Task: estimate the DFT-PBEsol result for TiWC [P3m1] (at 2.5 GPa).
Answer: a-axis lattice constant 2.974 Å, c-axis length 4.777 Å, ρ 11.06 g/cc, mean nearest-neighbour distance 2.099 Å, minimum first-shell distance around W 2.114 Å and longest center-to-vertex distance in the W coordination polyhedron 2.114 Å

Q: What does DFT-HSE06 give for LaBiAl$_{2}$O$_{6}$ [P4/mmm, no. 123]?
A: The theoretical band gap E$_{g}$ is 4.4 eV.

Task: estimate the DFT-r2SCAN result for MgNiZn [Imma, no. 74] (at 3 gigapascals).
Answer: density of states N(E) averaged over approximately E$_{F}$ ± 0.2 eV 0.407 states/eV per atom

Q: What does DFT-PBE give for BaSrF$_{2}$Cl$_{2}$ [Imma, no. 74] (-1% uniaxial deformation along [010])?
A: The longest center-to-vertex distance in the Ba coordination polyhedron is 2.673 Å and the mean transverse normal strain is 0.326 %.

Task: estimate the PBE+U result for CaMn$_{2}$F$_{8}$ [I422, no. 97].
Answer: magnetic moment 0.0 μ_B/atom

Task: estimate the PET-MAD-S 1.6+D3(BJ) (machine-learned potential) result for CaCu$_{2}$O$_{2}$ [I4$_{1}$/amd, no. 141] (at 20 gigapascals).
Answer: mean atomic volume 11 A^3/atom

Q: What does DFT-PBEsol give for WMoGeSi3 [Cm] (+3% uniaxial strain along [100])?
A: The longest center-to-vertex distance in the Ge coordination polyhedron is 2.710 Å and the mean transverse normal strain is -0.493 %.

Task: estimate the PBE+D3(BJ) result for wurtzite zinc sulphide [P6$_{3}$mc, no. 186] (remark: without LO-TO splitting).
Answer: highest phonon wavenumber at q = 0 (without LO–TO splitting) 341 1/cm
When ZnS (F-43m) is measured, the highest zone-centre phonon is 276.9 cm⁻¹ (inelastic neutron scattering at room temperature).

Q: What does PW91 give for Fe6CoPd [Amm2]?
A: The density of states N(E) averaged over approximately E$_{F}$ ± 0.2 eV is 0.777 states/eV per atom, the degree of spin polarisation around E$_{F}$ is -50.46 % and the maximum local spin moment is 2.717 Bohr magnetons.

Q: What does PET-OMAD-S (machine-learned potential) give for Sn$_{3}$Si$_{2}$GeO$_{12}$ [P2, no. 3]?
A: The lowest zone-centre optic mode frequency (negative when imaginary) is -68.83 1/cm.

Q: What does DFT-PBEsol give for In$_{4}$BAs$_{2}$Sb$_{3}$ [Cm, no. 8]?
A: The ρ is 5.804 g/cc, the mean nearest-neighbour distance is 2.483 Å, the a-axis lattice constant is 14.16 Å, the lattice constant b is 4.286 Å, the c-axis length is 10.60 Å and the β (conventional cell) is 118.8 deg.

Q: What does DFT-PBEsol give for In$_{3}$GaO$_{6}$ [R3, no. 146] (under biaxial strain of +2% in the (0001) plane)?
A: The lattice strain Δd/d$_{0}$ of the (0001) planes is -1.916 %.

Q: What does DFT-PBEsol give for La$_{2}$AlGaO$_{6}$ [P4/mmm, no. 123]?
A: The theoretical E$_{g}$^dir is 3.537 eV.

Q: What does HSE06@PBE give for β-lithium gallate (-0.5% uniaxial deformation along [010])?
A: The theoretical E$_{g}$^dir is 5.033 eV.
As measured, unstrained LiGaO2 (Pna21) has a band gap of 5.2 eV.

Task: estimate the DFT-PBEsol result for a sheet of TlGaSSe (remark: doubtful).
Answer: ionization potential 6.7 eV

Task: estimate the DFT (LDA) result for a freestanding sheet of SiF$_{4}$ (silicon tetrafluoride).
Answer: theoretical E$_{g}$^dir 7.546 eV

Q: What does PET-MAD-S 1.6+D3(BJ) (machine-learned potential) give for InBNAs [P$\bar{6}$m2, no. 187] (remark: without LO-TO splitting)?
A: The highest phonon wavenumber at q = 0 (without LO–TO splitting) is 731 1/cm.

Task: estimate the DFT-r2SCAN result for Al5P3As2 [R3m] (remark: doubtful: it includes the strain energy of another functional's geometry).
Answer: ΔH$_{f}$ -0.7 eV per atom

Q: What does PBE+SOC give for Zn2SSe [P3m1]?
A: The theoretical E$_{g}$^dir is 1.284 eV.

Q: What does DFT-PBEsol give for HfZrTi$_{2}$O$_{8}$ [Cm, no. 8] ([010], [100] shear strain component = +3.38%)?
A: The energy relative to the unstrained structure is 1.666 meV/atom and the shearing stress is 1.213 GPa.

Task: estimate the DFT-PBE result for La$_{2}$CdSn [Amm2, no. 38].
Answer: ρ 6.537 g/cc, mean nearest-neighbour distance 3.173 Å, a-axis lattice constant 4.613 Å, lattice constant b 4.653 Å, c-axis length 12.04 Å and average distance from the Sn site to its 2 nearest neighbors 2.987 Å

Q: What does DFT-r2SCAN give for SrMgBr$_{4}$ [P4/mmm, no. 123]?
A: The conduction-band effective mass is 0.35 m_e.

Q: What does optB88-vdW give for Hf$_{2}$ZrS$_{6}$ [P$\bar{3}$m1, no. 164]?
A: The theoretical band gap E$_{g}$ is 0.9 eV.

Task: estimate the B3LYP result for c-hafnia.
Answer: theoretical band gap E$_{g}$ 5.8 eV
Experiment gives HfO2 (phase not stated) a band gap of 5.68 eV (approximate value).